DFT results

crystal & space group & system & theory & remark & result & experiment \\
\hline
AlAgS$_2$ & P3m1 & $\mathrm{P_{S}}$ defect (6-fold site), x_P = 25% & r2SCAN meta-GGA & - & calculated energy gap between occupied and unoccupied states 0.000 eV & - \\
cubic CdS & F$\bar{4}$3m & (110) facet, thickness t = 6.2 Å & DFT (PBEsol) & - & specific surface energy 0.46 J m-2 & - \\
Nb$_2$C & - & (10$\bar{1}$0)-oriented film, ~8 Å thick, outermost Nb replaced by Ti & DFT-LDA & doubtful & work function Φ 2.56 eV & - \\
Sn$_2$TiS$_4$Se$_2$ & P$\bar{3}$m1 & $\mathrm{Va_{Ti}}^{0}$ defect, 36-atom host supercell & DFT-LDA & doubtful: the moment doesn't fit the electron count, so bands are partly filled on this k-mesh & M$_{tot}$ per cell 1.033 μ_B; largest single-site spin moment (m$_{max}$) 0.193 μ_B & - \\
rutile TiO$_2$ & - & $\mathrm{Va_{Ti}}^{0}$ defect, 48-atom supercell, O-rich conditions & r2SCAN meta-GGA & - & formation energy E$_f$ 6.11 eV & - \\
alpha-SnO & - & $\mathrm{Va_{Sn}}^{0}$ defect, 32-atom host supercell & PBE+D3 & - & DOS within ~0.4 eV of E$_F$ 0.137 states/eV per atom & - \\
GaSe & P63/mmc & - & DFT (PBE) & - & mean atomic volume 21.6 Å3/atom & GaSe (P-6m2): volume 24.14 Å³/atom (diffraction) \\
InTe & R3m & neutral Te vacancy (site 2 of 2), under +1.2% of biaxial strain in the (0001) plane, 28-atom cell & HSEsol & - & calculated maximum gap around the Fermi energy 0.303 eV; calculated energy gap between occupied and unoccupied states 0.303 eV & undoped InTe (I4/mcm): band gap 0.22 eV (polycrystal, optical absorption) \\
FeNi & R$\bar{3}$m & (10$\bar{1}$0) facet, thickness t = 3.6 Å & DFT (PBEsol) & - & specific surface energy 2.66 J m-2 & - \\
TaHfSe$_4$ & P2/m & nanosheet, 2-layer stack & PBE+D3(BJ) & - & energy of cleavage 0.55 J m-2 & - \\
PbAgY & P$\bar{6}$2m & - & DFT (PBE) & - & formation energy -0.41 eV per atom & - \\
Rh$_2$LiAs & Fm$\bar{3}$m & (110) facet, thickness t = 8.3 Å & BLYP & - & specific surface energy 0.68 J m-2 & - \\